First-principles data

A (010)-oriented surface of cesium dysprosium mercury telluride (CsDyHgTe$_3$) [Cmcm] was studied in band alignment (HSE06, as a correction to r²SCAN+rVV10), where its HER driving force of conduction-band electrons at pH 7 from HSE06 equals 2.70 eV, its depth of the valence band edge below the water oxidation level at pH 7 with the HSE06 hybrid functional equals -2.24 eV and its min(HER margin, OER margin) at pH = 7 (HSE06, most stable surface) equals -2.24 eV.
Within HSE06 hybrid DFT, Sc2S3-type lutetium sesquiselenide is found to have a computed minimum direct energy gap of 2.09 eV and a computed E$_g$^SOC of 1.89 eV.
olivine lithium manganese(II) phosphate was studied in r²SCAN+U, where its magnetization M equals 0.00 μB per atom.
Within r2SCAN meta-GGA, a single gallium impurity atom in calcium nickel germanide (CaNi$_2$Ge$_3$) [I4/mmm] is found to have a dissolution energy of gallium of -0.17 eV, an enthalpy of solution of Ga at saturation of 0.19 eV, a ΔV per Ga atom of 6.5 Å³ and a change in heat of solution ΔH$_{sol}$ on going from the elemental reference to saturation of 0.36 eV.
O6 Sb1 Ti1 Tl1 [P312] was studied in DD-r²SCANH with spin-orbit coupling, where its DD-r²SCANH E$_g$(min. direct) − E$_g$(fundamental) equals 0.25 eV.
Within r²SCAN+rVV10, Bi2 Cl3 Cs3 I6 [P$\bar{3}$m1] is found to have a bulk modulus of 17 GPa.
cobalt indium tin sulfide (Co$_3$InSnS$_2$) [R$\bar{3}$m] was studied in HSE06 hybrid DFT, where its computed band gap equals 0.72 eV.
Within HSE06 hybrid DFT, magnesium mercury zinc selenide (MgHgZn$_2$Se$_4$) [I$\bar{4}$2m] is found to have a computed band gap of 1.93 eV.
Within r2SCAN meta-GGA, As3 Sc4 Se1 [R$\bar{3}$m] is found to have a V/N of 20.5 Å³ per atom.
A neutral vacancy on the N sublattice in lithium strontium manganese nitride (Li$_3$SrMnN$_3$) [R$\bar{3}$] was studied in r²SCAN with the RPA's correction, where its V_N formation energy (RPA-corrected) equals 2.51 eV.
Within HSE06, as a correction to r²SCAN+rVV10, a (001)-oriented surface of sodium palladium fluoride (Na$_2$PdF$_4$) [P2$_1$/c] (remark: about 0.6 eV more on a face of like energy) is found to have a HSE06-calculated ionization energy (IE) of 6.36 eV and an EA (HSE06) of 2.74 eV.
Within r²SCAN+rVV10, LaNi4Pt [Cmmm] is found to have a shear elastic modulus of 72 GPa and an elastic modulus (E) of 188 GPa.
Sc5Rh2Al4 [Pbam] was studied in r2SCAN meta-GGA, where its bulk modulus equals 96 GPa.
Within DFT (PBEsol), molybdenum carbide (Mo$_5$C$_2$) [C2/c] is found to have a formation energy of -0.12 eV atom⁻¹.
A vacancy on the Sn sublattice in ordered Sn$_{0.125}$Ge$_{0.875}$Te [R3m] was studied in a hydrogen-like model (on r²SCAN+rVV10's band mass) (remark: a hydrogen-like estimate), where its DD-RSH-CAM acceptor ionisation energy of the defect, measured from the valence band edge equals 0.00 eV and its depth of the deepest CTL from the closest band edge (DD-RSH-CAM functional) equals 0.00 eV.
Within the study of a defect (r²SCAN, against HSE06's band edges), Mn on the P site in β-cadmium diphosphide is found to have an E$_{form}$ (mid-gap Fermi level, growth conditions favoring the defect) of 2.28 eV.
Within r²SCAN+U, Ti15VO24 [P1] is found to have a bulk modulus of 194 GPa.
NbO(PO4) [P4/nmm] was studied in QSGW, where its minimum vertical gap E$_g$,dir in qsGW equals 7.52 eV.
calcium chromium oxide (CaCrO$_3$) [Pnma] was studied in r²SCAN+U, where its shear elastic modulus equals 108 GPa and its elastic modulus (E) equals 274 GPa.
Within DFT (PBEsol), YTi2Ga4 [I4/mmm] is found to have an average surface energy γ$_{avg}$ of the Wulff particle of 1.61 J m-2, a Wulff area fraction of the main facet family of 20.2 %, an equilibrium morphology flatness of 1.13, an elongation of the equilibrium crystal shape of 1, a Wulff crystal sphericity of 0.97 and a formation energy of a 5 nm nanoparticle of -0.381 eV atom⁻¹.
Within G0W0@HSE06, KMgBi intermetallic [P4/nmm] (start: HSE06) is found to have a lowest direct HSE06+G0W0 bandgap of 1.34 eV and a difference between the lowest direct and fundamental band gaps (E$_{dir}$ − E$_g$) from G₀W₀ on top of HSE06 of 0.00 eV. In the lab, it shows a band gap of 0.02 eV (single crystal, 5.2 K, scanning tunnelling spectroscopy).
The (121) surface of Ba8As5Cl [I-4] was studied in r²SCAN+rVV10 (remark: perhaps lowered by a distortion), where its specific surface energy equals 0.66 J m-2.
Within HSE06 hybrid DFT, Ag2 Ge1 Hg1 S4 [Pc] is found to have a V/N of 23.4 Å³ per atom.
Interstitial C in Bi4As2Se3 [P-3m1] was studied in the study of a defect (r²SCAN+rVV10, against HSE06's band edges), where its E$_{form}$ (mid-gap Fermi level, growth conditions favoring the defect) equals 3.26 eV and its ΔE$_f$ of the interstitial (E$_F$ at mid-gap, μ of the pure element) equals 3.26 eV.